Pt3SeS5, Sb substituting for Pt (next to 6 S) in a sheet, 1 in 9
functional: HISS
theoretical largest spacing between adjacent energy levels near the Fermi level: 2.034 eV
theoretical E_LUMO − E_HOMO: 0.715 eV
net μ_spin per cell: 1 μ_B
largest local spin magnetic moment μ_spin: 0.122 μ_B

PtS (P42/mmc)
functional: RS-DDH
theoretical largest spacing between adjacent energy levels near the Fermi level: 1.058 eV
theoretical E_LUMO − E_HOMO: 1.058 eV
observed: optical gap 0.8 eV (tetragonal, B17, polycrystal)

Ba4PtO6 (R-3c), Nb substituting for Pt, 1 in 4
functional: DD-r2SCANH
remark: doubtful: the run may have ended in a false, metastable or unconverged electronic or spin state
theoretical largest spacing between adjacent energy levels near the Fermi level: 3.286 eV
theoretical E_LUMO − E_HOMO: 0.000 eV

In₃Ga₂AlSb₆ (P2), neutral antisite aluminum on the gallium sublattice (Al_Ga), 24-atom cell
functional: HISS
theoretical largest spacing between adjacent energy levels near the Fermi level: 0.980 eV
theoretical E_LUMO − E_HOMO: 0.980 eV

RhSbS₃, 2D sheet
functional: HISS
theoretical largest spacing between adjacent energy levels near the Fermi level: 1.425 eV
theoretical E_LUMO − E_HOMO: 1.425 eV

SrGa₂S₄ (strontium thiogallate) (Cccm), substitutional lanthanum impurity at the strontium site (La_Sr), 1 in 4
functional: hybrid DFT (HSE06)
theoretical largest spacing between adjacent energy levels near the Fermi level: 3.396 eV
theoretical E_LUMO − E_HOMO: 0.000 eV
observed: undoped SrGa2S4 (orthorhombic, Fddd): band gap 4.4 eV

Cs₂NaAsBr₆ (Fm3̄m), neutral copper interstitial (Cuᵢ), 30-atom cell
functional: DFT-PBEsol
theoretical largest spacing between adjacent energy levels near the Fermi level: 0.826 eV
theoretical E_LUMO − E_HOMO: 0.419 eV

TlSbSe₂ (P1)
functional: hybrid DFT (HSE06)
theoretical largest spacing between adjacent energy levels near the Fermi level: 0.798 eV
theoretical E_LUMO − E_HOMO: 0.798 eV
observed: TlSbSe2 (monoclinic, P21): band gap 0.82 eV (single crystal)

K2TiO3 (Cmcm, no. 63), Rb substituting for K, substituted fraction x = 1/12
functional: hybrid DFT (HSE06)
theoretical largest spacing between adjacent energy levels near the Fermi level: 5.288 eV
theoretical E_LUMO − E_HOMO: 5.288 eV

scheelite-type strontium molybdate (I4₁/a), substitutional indium impurity at the strontium site (In_Sr), 1 in 4
functional: BEEF-vdW
theoretical largest spacing between adjacent energy levels near the Fermi level: 1.658 eV
theoretical E_LUMO − E_HOMO: 0.272 eV

TlSe-type KInS₂
functional: mTASK
theoretical largest spacing between adjacent energy levels near the Fermi level: 3.979 eV
theoretical E_LUMO − E_HOMO: 3.979 eV

Mg₂Cd₃Zn₃S₈ (Pm)
functional: DD-RSH-CAM
theoretical largest spacing between adjacent energy levels near the Fermi level: 3.506 eV
theoretical E_LUMO − E_HOMO: 3.506 eV

Ba₃SiO₅ (tribarium silicate) (I4/mcm), substitutional lithium impurity at the silicon site (Li_Si), 1 in 4
functional: WC
theoretical largest spacing between adjacent energy levels near the Fermi level: 3.194 eV
theoretical E_LUMO − E_HOMO: 0.000 eV

BaH2O7Br2 (C2/c)
functional: HISS
theoretical largest spacing between adjacent energy levels near the Fermi level: 7.204 eV
theoretical E_LUMO − E_HOMO: 7.204 eV

CsInF₃ (R3̄)
functional: DSH
theoretical largest spacing between adjacent energy levels near the Fermi level: 5.562 eV
theoretical E_LUMO − E_HOMO: 5.562 eV

γ-magnesium orthosilicate, substitutional iridium impurity at the magnesium site (Ir_Mg), 1 in 8
functional: r2SCAN+rVV10
theoretical largest spacing between adjacent energy levels near the Fermi level: 1.128 eV
theoretical E_LUMO − E_HOMO: 0.000 eV
observed: undoped Mg2SiO4 (forsterite, Pnma): band gap 7.8 eV

BaSe₃ (barium triselenide) (Pc)
functional: hybrid DFT (HSE06)
theoretical largest spacing between adjacent energy levels near the Fermi level: 1.460 eV
theoretical E_LUMO − E_HOMO: 1.460 eV
observed: BaSe3 (P-421m): band gap 1.6 eV (powder, optical absorption edge)

SiO₂ (silica) (P2₁)
functional: hybrid DFT (HSE06)
theoretical largest spacing between adjacent energy levels near the Fermi level: 7.402 eV
theoretical E_LUMO − E_HOMO: 7.402 eV
observed: SiO2 (phase not stated): band gap 9.0 eV (indirect)

thortveitite (scandium disilicate) (C2/m), substitutional copper impurity at the silicon site (Cu_Si), 25% Cu
functional: hybrid DFT (HSE06)
theoretical largest spacing between adjacent energy levels near the Fermi level: 3.326 eV
theoretical E_LUMO − E_HOMO: 1.442 eV
net μ_spin per cell: 2.996 μ_B
largest local spin magnetic moment μ_spin: 1.133 μ_B

Mg₂Cd₂Se₃Te (R3m)
functional: HLE16
theoretical largest spacing between adjacent energy levels near the Fermi level: 1.696 eV
theoretical E_LUMO − E_HOMO: 1.696 eV

AlF3 (Pm-3m)
functional: hybrid DFT (HSE06)
theoretical largest spacing between adjacent energy levels near the Fermi level: 10.12 eV
theoretical E_LUMO − E_HOMO: 10.12 eV
observed: AlF3 (R-3c): band gap 11.0 eV (approximate value)

FrMnSb (P4/nmm)
functional: hybrid DFT (HSE06)
theoretical largest spacing between adjacent energy levels near the Fermi level: 1.311 eV
theoretical E_LUMO − E_HOMO: 1.311 eV
largest local spin magnetic moment μ_spin: 4.411 μ_B

BeSe (beryllium selenide) (P4/nmm)
functional: HSE06+D3(BJ)
theoretical largest spacing between adjacent energy levels near the Fermi level: 3.470 eV
theoretical E_LUMO − E_HOMO: 3.470 eV
observed: BeSe (F-43m): band gap 4.2 eV

La₂STe₂ (Cmc2₁), substitutional antimony impurity at the tellurium site (Sb_Te) (10-fold site), 1 in 12
functional: hybrid DFT (HSE06)
theoretical largest spacing between adjacent energy levels near the Fermi level: 0.968 eV
theoretical E_LUMO − E_HOMO: 0.968 eV
net μ_spin per cell: 1 μ_B
largest local spin magnetic moment μ_spin: 0.461 μ_B

ZrI₃ (zirconium triiodide) (P3̄1m)
functional: MN12-SX
theoretical largest spacing between adjacent energy levels near the Fermi level: 0.446 eV

Cu₂GeS₃ (copper germanium sulfide) (Cmc2₁), substitutional tin impurity at the germanium site (Sn_Ge), 1 in 6
functional: DD-r2SCANH
theoretical largest spacing between adjacent energy levels near the Fermi level: 1.199 eV
theoretical E_LUMO − E_HOMO: 1.199 eV
observed: undoped Cu2GeS3 (Cc): band gap 1.59 eV (exciton photoluminescence)

AgCrO₃F (C2/m), substitutional nitrogen impurity at the oxygen site (N_O) (1-fold site), 16.7% N
functional: rVV10
theoretical largest spacing between adjacent energy levels near the Fermi level: 0.879 eV
theoretical E_LUMO − E_HOMO: 0.278 eV

BaCaZnSb₂ (Cmc2₁), neutral antisite zinc on the calcium sublattice (Zn_Ca), 30-atom cell
functional: DD-r2SCANH
theoretical largest spacing between adjacent energy levels near the Fermi level: 0.701 eV
theoretical E_LUMO − E_HOMO: 0.701 eV

CsNiF3 (R3m)
functional: hybrid DFT (HSE06)
theoretical largest spacing between adjacent energy levels near the Fermi level: 6.152 eV
theoretical E_LUMO − E_HOMO: 6.152 eV
largest local spin magnetic moment μ_spin: 1.780 μ_B
observed: CsNiF3 (P63/mmc): ordered moment 2.26 μB (for Ni, neutron diffraction)

CsGaH4 (Pnma)
functional: HISS
theoretical largest spacing between adjacent energy levels near the Fermi level: 6.645 eV
theoretical E_LUMO − E_HOMO: 6.645 eV

Cd3ZnS2Te2 (Pmm2), I substituting for Te (next to 2 Cd and 2 Zn), 1 in 8
functional: hybrid DFT (HSE06)
theoretical largest spacing between adjacent energy levels near the Fermi level: 1.245 eV
theoretical E_LUMO − E_HOMO: 0.000 eV

Ga₄PAs₂Sb (P4̄m2)
functional: WC
theoretical largest spacing between adjacent energy levels near the Fermi level: 0.279 eV
theoretical E_LUMO − E_HOMO: 0.279 eV